When the chromium manganese telluride CrMnTe$_2$ (Pnnm, orthorhombic) (+1.5% biaxial strain in the (001) plane, other dimensions held) is calculated with LDA, the computed energy band gap is 0.00 eV.

We ran HSE06@PBE on PbMg$_3$Se$_2$Te$_2$ (Cm, monoclinic) (on the lattice of PbCd3Se2Te2) and found that its computed energy band gap is 2.28 eV.

When PbSnO3 (Pnma) is calculated with HSE06@PBE, the computed energy band gap is 2.66 eV. Measurements on PbSnO3 (Fd-3m) find a band gap of 2.8 eV (powder, UV-vis diffuse reflectance).

We ran optB88-vdW on ordered HfSe$_{0.5}$Te$_{1.5}$ (P3m1, trigonal) (on the lattice of Mo2SeTe3) and found that its computed energy band gap is 0.00 eV.

When potassium hexabromotellurate(IV) (K$_2$TeBr$_6$) (Fm-3m, cubic) (at 2 GPa) is calculated with HSE06@PBE (remark: doubtful: the step to a band edge, which was taken from another method's bands, may not hold here), the computed energy band gap is 2.01 eV. As measured, K2TeBr6 (P21/c) at ambient pressure has an optical gap of 2.17 eV (optical).

We ran PBE on intermetallic PtCu$_3$Sn$_4$ (P2/m, monoclinic) (+2% biaxial strain in the (010) plane, other dimensions held) and found that its computed energy band gap is 0.00 eV.

We ran rev-vdW-DF2 on ScBN$_2$ (R32, rhombohedral) (on the lattice of AlBN2) and found that its computed energy band gap is 0.00 eV.

When the cadmium tin magnesium oxide Cd$_2$SnMgO$_4$ (Pmm2, orthorhombic) is calculated with PBE0@PBE, the computed energy band gap is 2.15 eV.